- HoGa2 (holmium digallide) [No. 191], (10-11) facet, terminated by Ga over Ho: r2SCAN outer atoms move out from slab middle (Ga) -0.08 Å
- wurtzite indium phosphide, substitutional vanadium on the indium site: r²SCAN+rVV10 with HSE06 band edges transition level above valence band (+1/0) 0.07 eV, transition level below conduction band (+1/0) 1.41 eV; vs observed: InP (F-43m): defect level above the valence band 0.2 eV (for V, donor (0/+), substitutional on cation site)
- Ba2NdMoO6 [No. 2], (100) facet, terminated by a half layer of Nd over O: r²SCAN+U (remark: The ionisation energy lies outside the usual range, so it may be wrong) outer atoms move out from slab middle (Nd) -0.14 Å
- BaCN2 [R-3c], N vacancy, in the growth that favours it most: r²SCAN with HSE06 band edges (remark: further charges may be stable; By its imaginary polar vibration the perfect crystal would distort at 0 K, and these numbers are for the undistorted form) formation energy with Fermi level in mid gap -0.75 eV
- Sr3Al2P4 [C2/c], (101) surface, ending in Al over P, from the bulk band edges: HSE06 electron affinity 2.08 eV
- Li2MgSi [No. 215], Mg_i: r²SCAN with HSE06 band edges (remark: further charges may be stable) transition level above valence band (+2/+1) 0.42 eV, transition level below conduction band (+2/+1) 0.07 eV, transition level above valence band (+1/0) 0.48 eV, transition level below conduction band (+1/0) 0.02 eV
- Nb0.222V0.778Si2 [No. 180], substitutionally disordered alloy: r2SCAN volume 13.0 Å³/atom
- PdSe (palladium(II) selenide) [No. 135]: r²SCAN with HSE06 band edges (remark: only lower bounds) p type limit above valence band -0.64 eV, n type limit below conduction band -0.82 eV
- beta-silicon nitride, nearest-neighbor v_Si–v_N pair: HSE06 metastable transition level above valence band (-1/-2) 2.41 eV, metastable transition level below conduction band (-1/-2) 3.37 eV, metastable transition level above valence band (-2/-3) 2.40 eV, metastable transition level below conduction band (-2/-3) 3.37 eV
- 2H-barium nickelate: r2SCAN volume 13.2 Å³/atom; vs observed: volume 13.20 Å³/atom (diffraction)
- L10 VPt, (100) facet, terminated by a half layer of Pt over V: r2SCAN tensile surface stress averaged over directions 0.9 N/m
- BaLa2ZnO5 [No. 140], v_O, 4c site at fractional coordinates (0, 0, 0), growth optimized for forming this defect: r²SCAN with HSE06 band edges (remark: further charges may be stable) formation energy with Fermi level in mid gap 0.52 eV